DFT results

With PET-MAD-S 1.6 (machine-learned potential), we obtain for Ca2GeS3 (P-3m1) (remark: without LO-TO splitting) a top zone-centre optical mode of 317 cm^-1. With r²SCAN, we obtain for LuSc3S4F4 (I4mm) (+2.25% biaxial strain in the (110) plane, other dimensions held) (remark: without LO-TO splitting) a top zone-centre optical mode of 408 cm^-1. With BEEF-vdW, we obtain for SrMgPtGe2 (I-4m2) (remark: without LO-TO splitting) a top zone-centre optical mode of 271 cm^-1. Calculations on Sr3Hg2Mg2P4 (P-3m1) with GGA-PBEsol (remark: without LO-TO splitting) yield a top zone-centre optical mode of 316 cm^-1. Calculations on Lu2ZrRh (P4/mmm) with PET-OMat-S (machine-learned potential) (remark: without LO-TO splitting) yield a top zone-centre optical mode of 133 cm^-1. With PET-OMat-S (machine-learned potential), we obtain for Mg2HgZn3S6 (P3m1) (remark: without LO-TO splitting) a top zone-centre optical mode of 379 cm^-1. With r2SCAN+D3(BJ)-ATM, we obtain for Ca2LaNbO6 (C2/m) (remark: without LO-TO splitting) a top zone-centre optical mode of 759 cm^-1. With rVV10, we obtain for Bi2STeCl2 (P3m1) (remark: without LO-TO splitting) a top zone-centre optical mode of 236 cm^-1. With GGA-PBEsol, we obtain for ordered Mn2Ga0.5Al0.5 (Cmmm) (remark: without LO-TO splitting) a top zone-centre optical mode of 371 cm^-1. Calculations on NaFeS3 (R-3) with WC (remark: without LO-TO splitting) yield a top zone-centre optical mode of 432 cm^-1. Calculations on CdCo2P2 (I4/mmm) (biaxial ε∥ = -0.75%, (100) plane) with MACE-MPA-0 (machine-learned potential) (remark: without LO-TO splitting) yield a top zone-centre optical mode of 410 cm^-1. Calculations on strontium pyrotantalate (C2/m) with GGA-PBEsol (remark: without LO-TO splitting) yield a top zone-centre optical mode of 874 cm^-1. Calculations on ordered Mg0.25Hg0.5Zn0.25S (I-42m) with HSE (remark: without LO-TO splitting) yield a top zone-centre optical mode of 331 cm^-1. With r²SCAN, we obtain for ScCu4In (F-43m) (+2.4% [001] uniaxial strain, lateral dimensions fixed) (remark: without LO-TO splitting) a top zone-centre optical mode of 290 cm^-1. With SevenNet-0 (machine-learned potential), we obtain for InB3N4 (P-43m) (remark: without LO-TO splitting) a top zone-centre optical mode of 1073 cm^-1. Calculations on LaGd2In3 (P4/mmm) with PET-OMat-S (machine-learned potential) (remark: doubtful: it relaxed to a cell whose proportions differ from the given one's by over 8%; without LO-TO splitting) yield a top zone-centre optical mode of 117 cm^-1. With PET-MAD-S 1.6 (machine-learned potential), we obtain for Ti3CuN2 (P63/mmc) (remark: without LO-TO splitting) a top zone-centre optical mode of 567 cm^-1. With Stillinger-Weber (force field), we obtain for ordered Cd0.5Hg0.5S0.5Se0.5 (R3m) (remark: without LO-TO splitting) a top zone-centre optical mode of 357 cm^-1. Experimentally, Pb3O4 (minium, P42/mbc) has a highest zone-centre phonon of 548 cm⁻¹ (powder, 295 K, micro-Raman). Calculations on lead(II,IV) oxide (Pbam) with SevenNet-0 (machine-learned potential) (remark: without LO-TO splitting) yield a top zone-centre optical mode of 514 cm^-1. With GGA-PBEsol, we obtain for Ba2MgF6 (I4/mmm) (remark: without LO-TO splitting) a top zone-centre optical mode of 534 cm^-1. With GGA-PBEsol, we obtain for MgZrPdZn (F-43m) (remark: without LO-TO splitting) a top zone-centre optical mode of 263 cm^-1. With r²SCAN, we obtain for CaAl2Se4 (I422) (remark: without LO-TO splitting) a top zone-centre optical mode of 427 cm^-1. With HSE, we obtain for KLuIn2Br6 (R3) (remark: without LO-TO splitting) a top zone-centre optical mode of 161 cm^-1. With GGA-PBEsol, we obtain for BaLaIr2Ge6 (Amm2) (remark: without LO-TO splitting) a top zone-centre optical mode of 261 cm^-1. With r²SCAN, we obtain for Rb2SeBr4 (I4/mmm) (remark: without LO-TO splitting) a top zone-centre optical mode of 167 cm^-1. With Stillinger-Weber (force field), we obtain for ordered Hg0.125Zn0.875S0.75Te0.25 (P3m1) (remark: without LO-TO splitting) a top zone-centre optical mode of 446 cm^-1. With SevenNet-l3i5 (machine-learned potential), we obtain for ordered In0.25Ga0.75P0.5Sb0.5 (Pm) (-4.5% [100] uniaxial strain, lateral dimensions fixed) (remark: without LO-TO splitting) a top zone-centre optical mode of 333 cm^-1. With SevenNet-0 (machine-learned potential), we obtain for KFe2IO6 (R3) (remark: without LO-TO splitting) a top zone-centre optical mode of 654 cm^-1. Calculations on SrLaO4 (Cm) (biaxial ε∥ = +1.5%, (100) plane) with HSE (remark: without LO-TO splitting) yield a top zone-centre optical mode of 1207 cm^-1. With r²SCAN, we obtain for NbPd2Pt (P4/mmm) (remark: without LO-TO splitting) a top zone-centre optical mode of 199 cm^-1. With r2SCAN+D3(BJ), we obtain for CaBi2ZrO6 (R3) (remark: without LO-TO splitting) a top zone-centre optical mode of 652 cm^-1. Calculations on Na3LuI6 (R3) with PET-MAD-S 1.6+D3(BJ) (machine-learned potential) (remark: without LO-TO splitting) yield a top zone-centre optical mode of 158 cm^-1.